First-principles data

| Compound | Symmetry | System | Functional | Result | experimental value |
|---|---|---|---|---|---|
| EuAl₂Si₂ | P3̄m1, #164 | - | PBE | lattice constant a 4.192 Å; lattice constant c 7.002 Å; density 4.084 g/cm³; mean distance to the nearest neighbour 2.627 Å; shortest distance from Al to its first shell of neighbours 2.522 Å; longest distance from Al to its first shell of neighbours 2.586 Å | a = 4.181, c = 7.259 Å (powder, X-ray diffraction) |
| Ti4VCN4 | Immm | - | MACE-MPA-0 (machine-learned potential) | lowest optical phonon at the zone centre (negative if imaginary) 161.1 cm⁻¹ | - |
| PrBi2O4I | P4/mmm | - | r²SCAN | net moment 0.25 μB/atom | - |
| AlInGa₂Sb₄ | P4̄m2, #115 | ε_biax = -1% in the (100) plane | PET-MAD-S 1.6 (machine-learned potential) | volume 30.1 Å³/atom | - |
| GeBiSbSe₄ | I4̄m2, #119 | - | PBEsol | density 6.568 g/cm³; mean distance to the nearest neighbour 2.807 Å; lattice constant a 5.708 Å; lattice constant c 11.16 Å; mean distance from the Se site to its first shell of neighbours 2.847 Å | - |
| Pt2PdSi | P21/m | - | PBE | density of states within about 0.2 eV of the Fermi level 0.439 states/eV per atom | - |
| NiO | R3̄m, #166 | ε_biax = -2.4% in the (112̄0) plane | PBEsol | volume 8.6 Å³/atom | unstrained NiO (Fm-3m): volume 9.12 Å³/atom (diffraction) |
| MnTe | P63/mmc | at 3 GPa | r²SCAN | volume 23.3 Å³/atom | MnTe (P63/mmc) at ambient pressure: volume 25.20 Å³/atom (diffraction) |